With DFT-PBE, we obtain for rock-salt ytterbium monosulfide in Fm3̄m a calculated bandgap of 0.00 eV. As measured, YbS (Fm-3m) has a band gap of 1.1 eV.

Calculations on a neutral Pt-on-Cu antisite in PtCuAl4 in P4/mmm (24-atom cell, from the pure elements) with r2SCAN+rVV10 (remark: doubtful: it includes the strain energy of another functional's geometry) yield an energy of formation of -2.30 eV.